Simulation summary

Compound; Symmetry; System; Method; Result; experiment
Fe₄SiGe₃; Cm, No. 8; opposite spins on successive (010) layers; PBEsol; mean atomic volume 13 Å³/atom; -
InSbF₆; C2/m, No. 12; -; PBEsol; heat of formation -2.4 eV/atom; -
Ba2GaAgO4; P4/mmm; on the lattice of Ba2ScAgO4; r2SCAN; K0 64 GPa; -
Nb₃Si₂; P4/mbm, No. 127; (110) biaxial strain, ε = -1%; r2SCAN; mean atomic volume 16 Å³/atom; -
In₂PAs; P4̄m2, No. 115; -; GFN1-xTB (tight binding); "GH 18.89 GPa; aggregate Young's modulus Y (VRH) 51.31 GPa; ΔE relative to P3m1 -10.98 meV atom⁻¹; isotropic Poisson ratio (VRH) 0.358; Vickers hardness (empirical model) 2.852 GPa; polycrystalline longitudinal sound velocity 4.089 km/s"; -
Au₂CuPd₇Sn₂; Cm, No. 8; -; PBEsol; DOS within ~0.4 eV of EF 0.427 states/eV per atom; -
C14H14Cl2N2OZn; P-1; at 3 GPa; r2SCANh; calculated minimum direct energy gap 2.434 eV; -
α-silicon nitride; P31c, No. 159; shear strain of +3.6% between the [0001] and [112̄0] directions; DD-r2SCANH; calculated energy gap 7.1 eV; unstrained Si3N4 (P31c): optical gap = 5.6 eV (powder, diffuse reflectance edge)
CaAsP; Pna21; -; HSE06; calculated energy gap 1.8 eV; -
NbCo₄Pt; F4̄3m, No. 216; (001) biaxial strain, ε = +1.5%; LDA; "E_strained − E_unstrained 7.325 meV atom⁻¹; direction-averaged in-plane stress σip (positive for tension) 6.273 GPa"; -
Ca₂OsBiO₆; R3̄, No. 148; (0001) biaxial strain, ε = -3%; r2SCAN; net spin moment 0.3 Bohr magnetons per atom; -
Cd₄ZnO₅; R3m, No. 160; P = 4 GPa; r2SCAN; "unit-cell edge length a 3.452 Å; lattice parameter c 43.61 Å; density 6.587 g/cc; average nearest-neighbor distance 2.104 Å; shortest Cd–X distance (X in the first shell) 2.160 Å; longest Cd bond length in the first coordination shell 2.183 Å"; -
FePd₂Ni; I4/mmm, No. 139; -; r2SCAN; net spin moment 1.2 Bohr magnetons per atom; -
VW₃O₈; Immm, No. 71; -; SCAN+rVV10; calculated energy gap 0.0 eV; -
Co2Ni2Cu3; Imm2; at 16 GPa; HSE06; calculated energy gap 0.0 eV; -
Ru3Pd3Al5In; Cmm2; -; AM05; DOS within ~0.4 eV of EF 0.254 states/eV per atom; -
IrCu₂Al₄; Cmmm, No. 65; P = 1.5 GPa; AM05; DOS within ~0.2 eV of EF 0.246 states/eV per atom; -
Zr₂Pt₇; C2/m, No. 12; -; EAM (force field); K0 184 GPa; -
CsScHgF6; P312; -; PBEsol; heat of formation -2.9 eV/atom; -
W₃MoGe₂Si₆; Pm, No. 6; uniaxial strain ε = +1% along [010]; PBEsol; "DOS within ~0.4 eV of EF 0.159 states/eV per atom; E_strained − E_unstrained 1.781 meV atom⁻¹; uniaxial stress σ (positive in tension) 4.285 GPa"; -
Cu₆Sn; R3̄m, No. 166; -; HSE06; mean atomic volume 13 Å³/atom; -
Ni₁₂AlP₃; P4/mmm, No. 123; (100) biaxial strain, ε = +0.8%; PET-MAD-S 1.6 (machine-learned potential); mean atomic volume 10 Å³/atom; -
hemusite (Cu₆SnMoS₈); -; P = 2 GPa; HSE06; "unit-cell edge length a 10.76 Å; density 4.543 g/cc; average nearest-neighbor distance 2.284 Å; shortest S–X distance (X in the first shell) 2.232 Å; longest S bond length in the first coordination shell 2.404 Å; volumetric strain -3.171 %"; Cu6SnMoS8 (hemusite) at ambient pressure: density = 4.47 g/cm³
1T-tantalum disulfide; -; -; HSE06; "DOS within ~0.2 eV of EF 0.374 states/eV per atom; average vF 6.883 10⁵ m/s"; -